Relaxed structures from a DFT study of B on Se's site in As2Se3 (C2/m)

They can include metastable forms and reference structures, such as a clean host or a free molecule. Learned potentials proposed many of the starting structures, and made any amorphous part.

A periodic cell (20 As, 1 B and 29 Se atoms, charge -1), relaxed in DD-RSH-CAM:
50
Lattice="-0.8078 0 9.4708 6.8407 -9.333 0.0162 6.8407 9.333 0.0162" pbc="T T T"
Se 1.701 0.028 0.026
Se 5.182 -1.75 0.226
Se 5.13 -5.499 0.285
Se 5.008 5.597 0.274
Se 11.858 -0.031 0.35
Se 5.173 1.93 0.399
As 2.679 -1.985 0.93
As 9.569 3.751 1.061
As 9.408 -3.606 1.223
As 9.564 -0.01 1.294
As 2.333 1.005 2.165
Se 7.091 3.809 2.585
Se 7.108 -3.589 2.743
Se 7.059 0.084 2.672
Se 7.12 -7.31 2.935
Se 7.363 7.456 2.88
Se 10.265 -1.655 3.201
Se 10.258 2.005 3.156
Se 3.506 3.83 3.294
Se 3.54 -3.827 3.383
B 2.078 -0.659 3.418
As 8.033 1.949 3.946
As 8.071 -5.426 4.145
As 8.053 -1.724 4.094
As 8.025 5.487 4.123
As 3.821 -1.573 4.167
As 4.509 5.36 4.995
As 1.302 0.02 5.227
As 4.853 1.691 5.327
As 5.114 -5.632 5.5
As 11.936 0.011 5.558
Se 2.54 1.896 6.146
Se 9.357 -3.623 6.242
Se 2.538 -1.843 6.186
Se 9.599 0.117 6.326
Se 9.672 3.731 6.347
Se 5.68 3.673 6.387
Se 5.913 -3.785 6.767
Se 5.817 0.099 6.863
Se 5.749 7.498 6.928
Se 5.906 -7.462 6.967
As 3.775 -3.841 8.018
As 10.308 -1.874 8.03
As 10.267 1.801 8.145
As 3.829 0.156 8.289
As 3.308 3.656 8.521
Se 7.916 5.622 8.944
Se 7.901 1.987 9.062
Se 7.79 -1.795 9.22
Se 7.88 -5.563 9.405

A periodic cell (20 As, 1 B and 29 Se atoms, charge -2, net moment 1 μB), relaxed in DD-RSH-CAM:
50
Lattice="-0.8078 0 9.4708 6.8407 -9.333 0.0162 6.8407 9.333 0.0162" pbc="T T T"
Se 5.051 5.457 0.238
Se 4.948 -5.541 0.316
Se 11.908 0.063 0.256
Se 4.984 1.797 0.386
Se 4.952 -1.811 0.463
As 9.502 -3.936 1.132
As 9.371 3.678 1.318
As 2.493 -1.593 1.649
As 9.25 -0.4 1.639
As 2.561 1.657 1.582
Se 7.105 -3.711 2.468
Se 7.108 -7.333 2.735
Se 7.054 7.448 2.708
B 3.041 0.041 2.91
Se 7.203 3.68 2.886
Se 3.424 3.731 3.027
Se 3.423 -3.643 3.091
Se 10.34 -2.005 3.133
Se 4.979 0.02 3.263
Se 10.411 1.859 3.266
As 8.016 -1.722 3.552
As 8.026 -5.504 3.951
As 8.049 5.743 4.062
As 1.755 0.085 4.537
As 8.43 2.209 4.481
As 5.276 1.541 5.241
As 4.873 -5.591 5.326
As 5.026 -1.977 5.287
As 11.824 0.036 5.407
As 5.094 5.585 5.558
Se 2.935 1.826 5.81
Se 2.674 -1.792 5.907
Se 9.37 3.825 6.118
Se 9.629 -3.744 6.259
Se 9.573 -0.054 6.283
Se 5.839 -7.387 6.691
Se 5.763 -3.874 6.812
Se 5.978 -0.258 6.75
Se 5.937 7.575 6.814
Se 6.013 3.903 6.95
As 3.398 3.822 8.1
As 10.287 -1.754 8.204
As 10.085 1.77 8.29
As 3.356 0.013 8.439
As 3.209 -3.699 8.493
Se 7.857 -5.529 8.961
Se 7.93 -1.841 9.15
Se 0.966 0.03 9.217
Se 7.824 1.815 9.204
Se 7.763 5.495 9.26

A periodic cell (20 As, 1 B and 29 Se atoms, charge -3), relaxed in DD-RSH-CAM:
50
Lattice="-0.8078 0 9.4708 6.8407 -9.333 0.0162 6.8407 9.333 0.0162" pbc="T T T"
Se 4.972 -5.506 0.304
Se 4.942 5.542 0.263
Se 5.057 -1.753 0.407
Se 11.874 0.038 0.371
Se 4.903 1.848 0.507
As 9.342 -3.797 1.206
As 9.597 -0.012 1.345
As 9.426 3.801 1.285
As 2.707 1.682 1.729
As 2.837 -1.55 1.886
Se 7.062 -3.691 2.663
Se 7.066 0.037 2.652
Se 7.099 3.748 2.686
Se 7.19 7.431 2.788
Se 7.052 -7.379 3.005
Se 3.448 3.848 3.062
Se 3.461 -3.77 3.232
Se 10.237 -1.849 3.181
B 3.119 0.137 3.196
Se 10.249 1.863 3.265
As 7.99 -1.863 3.971
As 7.995 1.89 4.035
As 8.061 5.649 4.14
As 8.186 -5.658 4.246
As 1.393 0.124 4.386
As 4.545 1.19 4.389
As 4.754 -2.021 5.318
As 11.83 0.042 5.445
As 4.872 -5.577 5.483
As 5.086 5.554 5.538
Se 2.642 1.905 5.788
Se 2.5 -1.877 6.165
Se 9.605 -3.676 6.303
Se 5.67 -0.023 6.263
Se 9.564 0.019 6.292
Se 9.483 3.745 6.357
Se 5.88 -7.434 6.815
Se 5.833 -3.719 6.784
Se 5.872 3.814 6.826
Se 5.913 7.593 6.834
As 10.191 -1.806 8.129
As 10.181 1.909 8.205
As 3.348 3.822 8.202
As 3.234 -3.691 8.311
As 3.273 -0.003 8.495
Se 7.801 -5.479 9.075
Se 7.895 -1.727 9.065
Se 7.897 1.876 9.158
Se 7.847 5.587 9.246
Se 1.026 -0.044 9.371

A periodic cell (20 As and 30 Se atoms), relaxed in HSE06:
50
Lattice="-0.8078 0 9.4708 6.8407 -9.333 0.0162 6.8407 9.333 0.0162" pbc="T T T"
Se 5.121 -1.866 0.19
Se 5.162 1.878 0.176
Se 5.097 5.609 0.287
Se 4.944 -5.535 0.446
Se 11.861 0.077 0.365
As 9.635 -3.799 1.233
As 2.804 1.964 1.175
As 9.568 -0.105 1.32
As 2.456 -1.856 1.39
As 9.548 3.635 1.455
Se 7.243 -7.377 2.724
Se 7.14 -3.727 2.665
Se 7.067 -0.053 2.673
Se 7.244 7.688 2.728
Se 7.098 3.624 3.003
Se 10.289 1.825 3.133
Se 3.477 -3.768 3.229
Se 10.278 -1.794 3.164
Se 3.54 3.852 3.208
Se 3.583 0.045 3.394
As 8.035 -1.883 4.011
As 8.149 -5.525 4.061
As 1.28 0.121 4.117
As 8.083 1.717 4.122
As 8.317 5.249 4.463
As 4.627 1.598 5.105
As 4.82 -5.602 5.328
As 4.75 -1.979 5.388
As 5.025 5.672 5.449
As 11.749 0.047 5.479
Se 9.352 3.678 6.121
Se 9.605 -3.626 6.278
Se 2.552 -1.873 6.319
Se 2.606 1.938 6.271
Se 9.514 0.03 6.366
Se 5.735 -0.076 6.589
Se 5.8 -7.374 6.729
Se 5.704 -3.837 6.773
Se 5.847 3.854 6.801
Se 5.923 7.587 6.788
As 3.634 3.691 8.01
As 10.254 -1.946 8.128
As 3.43 -0.078 8.16
As 3.311 -3.651 8.348
As 10.154 1.768 8.3
Se 7.966 -1.925 9.089
Se 7.941 -5.627 9.201
Se 1.099 0.082 9.189
Se 7.884 1.893 9.183
Se 7.789 5.761 9.345

A periodic cell (20 As, 1 B and 29 Se atoms, charge +1), relaxed in DD-RSH-CAM:
50
Lattice="-0.8078 0 9.4708 6.8407 -9.333 0.0162 6.8407 9.333 0.0162" pbc="T T T"
Se 5.193 -1.784 0.167
Se 5.274 1.886 0.18
Se 11.802 0.064 0.276
Se 5.075 5.556 0.323
Se 4.899 -5.449 0.44
As 9.485 -0.158 1.236
As 2.777 1.891 1.25
As 9.594 -3.861 1.34
As 9.481 3.614 1.428
As 2.502 -1.742 1.526
Se 7.051 -0.091 2.639
Se 7.164 7.626 2.625
Se 7.298 -7.376 2.654
Se 7.134 -3.738 2.687
Se 10.26 1.841 3.046
Se 7.038 3.59 2.967
Se 10.286 -1.77 3.111
Se 3.392 -3.761 3.199
Se 3.542 3.896 3.193
As 8.063 -1.892 4.014
As 8.168 -5.529 4.099
As 0.682 0.068 4.148
As 8.049 1.691 4.068
As 8.212 5.23 4.414
As 4.37 1.018 4.644
B 2.546 0.009 5.035
As 4.775 -5.6 5.224
As 4.897 -2.023 5.288
As 11.727 0.067 5.416
As 5.079 5.71 5.474
Se 2.572 1.808 6.042
Se 2.599 -1.718 6.11
Se 9.322 3.735 6.086
Se 9.617 -3.624 6.183
Se 5.76 -0.022 6.38
Se 9.41 0.025 6.413
Se 5.762 -3.845 6.646
Se 5.742 -7.344 6.663
Se 5.883 7.659 6.787
Se 5.963 4.002 6.934
As 10.125 -1.889 8.048
As 3.5 0.019 8.206
As 10.056 1.736 8.205
As 3.832 3.785 8.175
As 3.32 -3.619 8.468
Se 7.885 -1.948 9.056
Se 7.813 1.903 9.146
Se 1.124 0.132 9.165
Se 7.928 -5.722 9.343
Se 7.838 5.952 9.41

A periodic cell (20 As, 1 B and 29 Se atoms, atomic moments summing to 0.6 μB), relaxed in r2SCAN+rVV10:
50
Lattice="-0.8078 0 9.4708 6.8407 -9.333 0.0162 6.8407 9.333 0.0162" pbc="T T T"
Se 4.986 -5.485 0.292
Se 5.047 -1.848 0.3
Se 5.015 1.822 0.311
Se 4.955 5.535 0.394
Se 11.539 -0.037 0.457
As 9.209 0.034 1.176
As 9.465 -3.894 1.426
As 2.716 -1.652 1.401
As 9.527 3.883 1.37
As 2.566 1.574 1.485
Se 7.019 -7.507 2.515
B 3.137 -0.044 2.778
Se 7.189 7.513 2.8
Se 7.117 -3.723 2.905
Se 7.165 3.752 2.935
Se 3.528 -3.713 3.058
Se 10.436 1.888 3.093
Se 3.369 3.606 3.143
Se 10.39 -1.906 3.198
Se 5.067 0.033 3.204
As 7.889 -5.834 3.973
As 8.156 5.694 4.097
As 1.663 -0.165 4.263
As 8.388 -2.218 4.408
As 8.472 2.149 4.369
As 5.282 -1.496 5.178
As 11.83 -0.03 5.394
As 4.991 2.07 5.446
As 4.905 5.648 5.374
As 5.063 -5.644 5.456
Se 2.926 -1.749 5.76
Se 9.396 3.683 6.138
Se 9.341 -3.784 6.169
Se 2.695 1.876 6.187
Se 9.556 -0.02 6.264
Se 5.857 -7.568 6.816
Se 5.979 0.255 6.775
Se 5.853 7.433 6.753
Se 5.88 -4.001 6.883
Se 5.84 3.956 6.878
As 3.384 0.103 8.129
As 10.095 1.801 8.117
As 3.361 -3.691 8.322
As 10.084 -1.93 8.252
As 3.244 3.69 8.369
Se 7.796 -1.904 9.107
Se 1.033 -0.047 9.068
Se 7.809 1.874 9.059
Se 7.807 -5.558 9.183
Se 7.846 5.582 9.152

A periodic cell (20 As, 1 B and 29 Se atoms, charge -3), relaxed in r2SCAN+rVV10:
50
Lattice="-0.8078 0 9.4708 6.8407 -9.333 0.0162 6.8407 9.333 0.0162" pbc="T T T"
Se 4.98 -5.516 0.328
Se 4.965 5.541 0.274
Se 5.075 -1.748 0.41
Se 11.9 0.037 0.391
Se 4.943 1.847 0.509
As 9.325 -3.805 1.194
As 9.598 -0.011 1.341
As 9.402 3.803 1.281
As 2.716 1.686 1.735
As 2.852 -1.537 1.903
Se 7.019 -3.693 2.626
Se 7.048 0.028 2.614
Se 7.061 3.76 2.663
Se 7.168 7.433 2.77
Se 7.04 -7.382 2.974
Se 3.451 3.861 3.077
Se 3.466 -3.774 3.232
Se 10.225 -1.864 3.191
B 3.117 0.149 3.205
Se 10.227 1.872 3.266
As 7.96 -1.877 3.952
As 7.962 1.894 4.011
As 8.046 5.667 4.142
As 8.163 -5.668 4.254
As 1.397 0.11 4.392
As 4.534 1.206 4.391
As 4.78 -2.003 5.329
As 4.913 -5.566 5.502
As 11.87 0.035 5.481
As 5.118 5.524 5.544
Se 2.612 1.912 5.812
Se 2.491 -1.869 6.146
Se 9.614 -3.677 6.294
Se 5.679 0.003 6.284
Se 9.577 0.014 6.278
Se 9.506 3.745 6.344
Se 5.866 -3.7 6.805
Se 5.883 3.754 6.805
Se 5.908 -7.429 6.857
Se 5.942 7.58 6.874
As 10.193 -1.808 8.14
As 10.176 1.905 8.206
As 3.354 3.823 8.2
As 3.237 -3.693 8.322
As 3.279 0.01 8.489
Se 7.865 -1.715 9.041
Se 7.789 -5.505 9.063
Se 7.866 1.861 9.141
Se 7.829 5.599 9.229
Se 1.023 -0.03 9.357
